DFT results

* In₃Ga₅Se₅S₃ (P3m1), +1.5% equibiaxial strain in (0001), other strain components zero: B1WC calculated minimum direct energy gap 1.332 eV
* Ga₂AlNP₂ (I4̄m2), -3.6% equibiaxial strain in (001), other strain components zero: HSE06 hybrid DFT calculated minimum direct energy gap 1.406 eV
* Al₂CO (P4̄m2): RS-DDH calculated minimum direct energy gap 2.581 eV
* CaBeAsH (P3m1), on the lattice of SrBeAsH: DSH calculated minimum direct energy gap 3.268 eV
* B₂CSe (I4̄2d), at the lattice parameters of B₂CS: DD-r2SCANH calculated minimum direct energy gap 1.667 eV
* Ca₆TiS₈ (Fm3̄m): HSE06 hybrid DFT calculated minimum direct energy gap 2.526 eV
* CsRbH₂ (R3m): r2SCAN meta-GGA calculated minimum direct energy gap 3.083 eV
* PbBi₂O₄ (R3̄m): DFT-LDA calculated minimum direct energy gap 1.982 eV
* BaSrHf₃Se₈ (Cm): HLE17 calculated minimum direct energy gap 1.617 eV
* CaCd₂ZnS₄ (R3m): HSE06 hybrid DFT calculated minimum direct energy gap 2.434 eV
* ScSCl (P6̄m2): r2SCAN0 calculated minimum direct energy gap 3.436 eV
* GaAsO3 (R3m): r2SCAN meta-GGA calculated minimum direct energy gap 4.147 eV
* MgZnSe₂ (R3m), ε_biax = -2.4% in the (0001) plane: r2SCAN meta-GGA calculated minimum direct energy gap 2.314 eV
* LiBaIrH₆ (F4̄3m): DD-RSH-CAM calculated minimum direct energy gap 5.972 eV
* MgP₂ (Pna2₁), at the lattice parameters of HgP₂: HLE17 calculated minimum direct energy gap 2.442 eV
* YTeCl (P4/nmm): vdW-DF-cx calculated minimum direct energy gap 0.448 eV
* YVO₄ (Cmcm): HISS+SOC calculated minimum direct energy gap 5.632 eV; vs experiment: YVO4 (I41/amd): band gap = 3.78 eV (optical absorption)
* Cu₂HgSnTe₄ (I4̄2m): HSE06 hybrid DFT calculated minimum direct energy gap 0.361 eV
* Sc2InYN4 (Cmmm): HSE06 hybrid DFT calculated minimum direct energy gap 1.833 eV
* RbCdAsBr3Cl3 (P1), on the lattice of RbCdSbBr3Cl3: PBE0+SOC calculated minimum direct energy gap 4.756 eV
* Zn₅Se₄Te (R3m): B1WC calculated minimum direct energy gap 1.304 eV
* Cd₂HfSnO₆ (R3), ε_biax = +3% in the (0001) plane: HSE06 hybrid DFT calculated minimum direct energy gap 3.276 eV
* Mg₂GeO₄ (I4̄2m): HSE06 hybrid DFT calculated minimum direct energy gap 5.583 eV, direction-averaged hole mass m_h (harmonic mean) 4.549 m_e, VRH shear modulus G 32.89 GPa, Hill-averaged Young's modulus 87.90 GPa, second-order elastic constant C11 124.3 GPa, second-order elastic constant C12 76.78 GPa; vs experiment: Mg2GeO4 (spinel, Fd-3m): optical gap = 5.1 eV (film, spectroscopic ellipsometry), shear modulus = 110 GPa (single crystal, 298 K)
* SeAt (P1̄): r2SCAN+D3(BJ) calculated minimum direct energy gap 1.224 eV